{"compound": "O12Si3Sn2Ti", "space_group": "P2", "system": "(100)-plane biaxial strain: +2%", "method": "PBE0+D3(BJ)", "computed energy band gap [eV]": 6.00}
{"compound": "InO3Sc", "space_group": "P6_3/mmc", "method": "HSE06 hybrid DFT", "computed energy band gap [eV]": 3.98}
{"compound": "β-quartz GeO2", "space_group": "P6222", "method": "AM05", "computed energy band gap [eV]": 2.99, "measured": "GeO2 (amorphous): optical gap 5.6 eV (absorption edge, fused glass)"}
{"compound": "Pb2ZrTiO6", "space_group": "P4/mmm", "method": "HSE06 hybrid DFT", "computed energy band gap [eV]": 2.85}
{"compound": "Hf3O8Sn", "space_group": "Immm", "system": "same cell size and shape as Hf3TiO8", "method": "DFT (PBEsol)", "computed energy band gap [eV]": 2.91}
{"compound": "CSi5Sn2", "space_group": "Cmm2", "system": "at 3 GPa", "method": "PBE0", "remark": "doubtful: the k-points may have missed a band edge, or a crossing of bands", "computed energy band gap [eV]": 0.43}
{"compound": "AsCaCdI", "space_group": "Pmm2", "system": "under uniaxial strain of +3% in the [001] direction, other dimensions fixed", "method": "GLLB-SC", "computed energy band gap [eV]": 2.28}
{"compound": "hexagonal gallium nitride", "system": "+1% [11-20] uniaxial strain", "method": "r2SCAN meta-GGA", "computed energy band gap [eV]": 2.29, "measured": "unstrained GaN (hexagonal, P63mc): band gap 3.45 eV"}
{"compound": "Bi2MnTe4", "system": "atomically thin sheet", "method": "WC", "computed energy band gap [eV]": 0.57}
{"compound": "Hf2S (dihafnium sulfide)", "space_group": "P6_3/mmc", "system": "(0001)-plane biaxial strain: -1.6%", "method": "AM05", "computed energy band gap [eV]": 0.00}
{"compound": "ordered In0.5Ga0.5N", "space_group": "P3m1", "method": "HSE03", "computed energy band gap [eV]": 1.34, "measured": "In0.5Ga0.5N (alloy, wurtzite, P63mc): band gap 1.75 eV (film, 295 K, optical absorption)"}
{"compound": "InGaAl2P4", "space_group": "Cm", "method": "HSE06@PBE", "computed energy band gap [eV]": 2.07}
{"compound": "ScInN2", "space_group": "P3m1", "system": "-1.5% biaxial strain in the (0001) plane", "method": "B3LYP", "computed energy band gap [eV]": 2.99}
{"compound": "cubic potassium borohydride", "space_group": "F-43m", "system": "-1% [110] uniaxial strain", "method": "HSE06@PBE", "computed energy band gap [eV]": 7.42}
{"compound": "CoAg2Al2", "space_group": "R-3m", "system": "no spin", "method": "LAK", "computed energy band gap [eV]": 0.00}
{"compound": "Al3P2As", "space_group": "Imm2", "method": "HSE06@PBE", "computed energy band gap [eV]": 2.13}